First-principles data

r²SCAN+rVV10 run on Ru4RhAl5 (P4/mmm) finished: V/N = 13.2 Å³ per atom
r²SCAN+D3(BJ) run on cinnabar (HgS) (P3221), +1% biaxial strain in the (0001) plane finished: V/N = 24.5 Å³ per atom; vs experiment: unstrained HgS (P3221): volume 23.55 Å³/atom (diffraction)
MS1 run on VRu3B (Pm-3m) finished: V/N = 12.6 Å³ per atom
LDA run on AuAg2In (Pmmm) finished: V/N = 17.2 Å³ per atom
PET-OMAD-S (machine-learned potential) run on InAl3Sb4 (P-4m2) finished: V/N = 30.4 Å³ per atom
LDA run on Sn4PbS2Se3 (Imm2), at 3 gigapascals finished: V/N = 23.8 Å³ per atom
GGA-PBEsol run on GaScIn2N4 (Cmmm) finished: V/N = 11.5 Å³ per atom
HSE run on SnZnSe2 (Cm) finished: V/N = 28.6 Å³ per atom
GGA-PBEsol run on Mg2Zn2S3Te (P3m1) finished: V/N = 23.0 Å³ per atom
r²SCAN run on AgAlO2 (P63/mmc), +1% biaxial strain in the (0001) plane finished: V/N = 11.2 Å³ per atom; vs experiment: unstrained AgAlO2 (P63/mmc): volume 11.09 Å³/atom (diffraction)
r²SCAN-L run on Nb5Ir (Cmmm) finished: V/N = 17.4 Å³ per atom
LDA run on Ca4Mg4SnGe3 (I4mm) finished: V/N = 23.7 Å³ per atom